{"compound": "NaGeSb", "space_group": "P63mc, #186", "method": "PET-OMAD-S (machine-learned potential)", "single-crystal elastic constant C44 [GPa]": 12.03, "Poisson's ratio (Voigt–Reuss–Hill average)": 0.257, "vL (polycrystal) [km s⁻¹]": 3.365, "polycrystalline transverse sound velocity [km s⁻¹]": 1.925, "elastic-constant Debye temperature TD [K]": 211.5}
{"compound": "La3B2C2N2", "space_group": "C2/m, #12", "system": "-0.5% biaxial strain in the (100) plane", "method": "DFT-r2SCAN", "D(E) averaged from about 0.2 eV below to about 0.2 eV above EF [states/eV per atom]": 0.221, "strain energy [meV atom⁻¹]": 0.559, "average in-plane stress (tensile positive) [GPa]": -0.973}
{"compound": "In4Al3N7", "space_group": "R3m, #160", "system": "on the lattice of Sc4Al3N7", "method": "DFT-HSE06", "computed electronic band gap [eV]": 3.14}
{"compound": "WCo3", "space_group": "Pm-3n, #223", "system": "spins ferromagnetic", "method": "v2-sregTM", "total magnetic moment per atom [μB/atom]": 0.67}
{"compound": "Mg3Co4Ga", "space_group": "P4/mmm, #123", "system": "on the lattice of Mg3Rh4Ga", "method": "MACE-MPA-0 (machine-learned potential)", "Voigt–Reuss–Hill shear modulus [GPa]": 28.41, "Hill Young's modulus EH [GPa]": 72.44, "single-crystal elastic constant C11 [GPa]": 63.83, "single-crystal elastic constant C12 [GPa]": 42.75, "single-crystal elastic constant C13 [GPa]": 50.38, "single-crystal elastic constant C33 [GPa]": 74.43}
{"compound": "Mn2Cu3Al", "space_group": "P4mm, #99", "method": "PBEsol+DMFT", "computed electronic band gap [eV]": 0.00}
{"compound": "bismuth chromite (BiCrO3)", "space_group": "R3c, #161", "measured": "BiCrO3 (C2/c): band gap = 2.7 eV (approximate value)", "method": "DFT-HSE06", "remark": "not the ground state", "computed electronic band gap [eV]": 3.16}
{"compound": "SrCaCo4As4", "space_group": "I422, #97", "method": "PET-OMat-S (machine-learned potential)", "remark": "doubtful: it relaxed to a cell whose proportions differ from the given one's by over 8%; without LO-TO splitting", "highest optical phonon frequency at Γ [1/cm]": 395}
{"compound": "manganese tetraboride (MnB4)", "space_group": "Immm, #71", "system": "+3% shear strain between [001] and [100]", "method": "DFT-r2SCAN", "nearest-neighbor distance averaged over all atoms [Å]": 1.773, "minimum first-shell coordination distance d_min of B [Å]": 1.704, "maximum first-shell bond length around boron [Å]": 2.207}
{"compound": "V3Si5C8", "space_group": "P3m1, #156", "method": "DFT-PBEsol", "D(E) averaged from about 0.4 eV below to about 0.4 eV above EF [states/eV per atom]": 0.442, "max. atomic spin moment ms [Bohr magnetons]": 0.188}
{"compound": "In2S3", "space_group": "R-3m", "measured": "In2S3 (R-3c): volume = 21.83 Å³/atom (diffraction)", "method": "DFT (LDA)", "average volume per atom [Å³ per atom]": 23.2}
{"compound": "TbSF", "space_group": "P4/nmm", "method": "MS-B86bl", "total magnetic moment per atom [μB/atom]": 2.00}
{"compound": "CsK2Au3Sb2", "space_group": "R-3m", "method": "DFT-HSE06", "lattice constant a [Å]": 6.467, "c lattice constant [Å]": 21.96, "density [g/cm^3]": 6.547, "nearest-neighbor distance averaged over all atoms [Å]": 3.077}
{"compound": "sodium pyrosilicate (Na6Si2O7)", "space_group": "P2/c, #13", "method": "GW (G0W0 from r²SCAN)", "computed Eg (direct) [eV]": 6.361}
{"compound": "Ir5Si3", "space_group": "Cmmm, #65", "method": "DFT-r2SCAN", "density [g/cm^3]": 16.10, "nearest-neighbor distance averaged over all atoms [Å]": 2.494, "lattice constant a [Å]": 7.047, "lattice parameter b [Å]": 8.075, "c lattice constant [Å]": 3.789, "Ir-site bond distance averaged over the first neighbor shell [Å]": 2.700}
{"compound": "carbon disulfide (CS2)", "space_group": "P63/mmc, #194", "method": "PET-OMAD-S (machine-learned potential)", "remark": "doubtful: it includes the strain energy of another functional's geometry", "E_f [eV per atom]": 1.62}
{"compound": "Au2SnP2", "space_group": "P-3m1", "method": "LAK", "D(E) averaged from about 0.2 eV below to about 0.2 eV above EF [states/eV per atom]": 0.429}
{"compound": "V3ReS6Se2", "space_group": "Imm2, #44", "method": "rVV10", "density [g/cm^3]": 5.127, "nearest-neighbor distance averaged over all atoms [Å]": 2.399, "lattice constant a [Å]": 3.223, "lattice parameter b [Å]": 24.78, "c lattice constant [Å]": 5.591, "average V-site bond length (6 nearest neighbors) [Å]": 2.419}
{"compound": "In6MoO12", "space_group": "R-3", "method": "MS1", "effective mass of electrons [m₀]": 0.27}
{"compound": "PdF2-type cobalt(II) fluoride", "system": "spins parallel", "measured": "CoF2 (P42/mnm): ordered moment = 2.57 μB (for Co, at a low temperature)", "method": "DFT-r2SCAN", "D(E) averaged from about 0.4 eV below to about 0.4 eV above EF [states/eV per atom]": 0.843, "DOS spin polarization near EF [%]": -100, "max. atomic spin moment ms [Bohr magnetons]": 2.692}
{"compound": "Co4Au5", "space_group": "I4/mmm, #139", "method": "DFT-PBEsol", "density [g/cm^3]": 15.67, "nearest-neighbor distance averaged over all atoms [Å]": 2.536, "lattice constant a [Å]": 8.660, "c lattice constant [Å]": 3.449, "average Co-site bond length (12 nearest neighbors) [Å]": 2.728}
{"compound": "Ga2Al3AsSb4", "space_group": "Cm", "system": "-2% uniaxial strain along [010]", "method": "DFT-r2SCAN", "remark": "doubtful", "effective mass of electrons [m₀]": 0.16}
{"compound": "NbMo2Pt2Ga6", "space_group": "Cm", "method": "DFT-r2SCAN", "average volume per atom [Å³ per atom]": 15.5}
{"compound": "AlMoIrRh", "space_group": "Pmmm, #47", "method": "DFT-HSE06", "computed electronic band gap [eV]": 0.00}
{"compound": "ZrCrSb", "space_group": "Pnma, #62", "system": "+1.6% uniaxial strain along [010]", "method": "DFT-r2SCAN", "lattice constant a [Å]": 6.913, "lattice parameter b [Å]": 4.212, "c lattice constant [Å]": 8.261, "density [g/cm^3]": 7.317, "nearest-neighbor distance averaged over all atoms [Å]": 2.777, "minimum first-shell coordination distance d_min of Cr [Å]": 2.698}
{"compound": "Nb3W4Mo", "space_group": "P4/mmm, #123", "system": "-3% uniaxial strain along [110], other dimensions held", "method": "DFT-r2SCAN", "nearest-neighbor distance averaged over all atoms [Å]": 2.717, "minimum first-shell coordination distance d_min of Mo [Å]": 2.696, "maximum first-shell bond length around molybdenum [Å]": 2.752}
{"compound": "Ga4SnSb2Te", "space_group": "Fmm2, #42", "system": "+2.4% biaxial strain in the (001) plane", "method": "MS1", "computed electronic band gap [eV]": 0.00}
{"compound": "A15 Nb3Au", "system": "-3.6% biaxial strain in the (001) plane, other dimensions held", "method": "DFT-PBEsol", "D(E) averaged from about 0.2 eV below to about 0.2 eV above EF [states/eV per atom]": 1.308, "strain energy [meV atom⁻¹]": 76.15, "average in-plane stress (tensile positive) [GPa]": -21.53}
{"compound": "Ta2NbGe3C6", "space_group": "P3m1", "method": "MGGAC", "D(E) averaged from about 0.4 eV below to about 0.4 eV above EF [states/eV per atom]": 0.293}
{"compound": "ScMn2In4", "space_group": "I4/mmm, #139", "method": "MACE-MPA-0 (machine-learned potential)", "single-crystal elastic constant C44 [GPa]": 29.80, "Poisson's ratio (Voigt–Reuss–Hill average)": 0.273, "vL (polycrystal) [km s⁻¹]": 3.875, "polycrystalline transverse sound velocity [km s⁻¹]": 2.164, "elastic-constant Debye temperature TD [K]": 262.1}
{"compound": "SrPbIn2Al2Te8", "space_group": "P422", "method": "DFT-r2SCAN", "density [g/cm^3]": 5.381, "nearest-neighbor distance averaged over all atoms [Å]": 2.791, "lattice constant a [Å]": 8.361, "c lattice constant [Å]": 7.060, "average Pb-site bond length (8 nearest neighbors) [Å]": 3.460}
{"compound": "Cd6S5Se", "space_group": "C222, #21", "method": "r²SCANh", "computed electronic band gap [eV]": 1.99}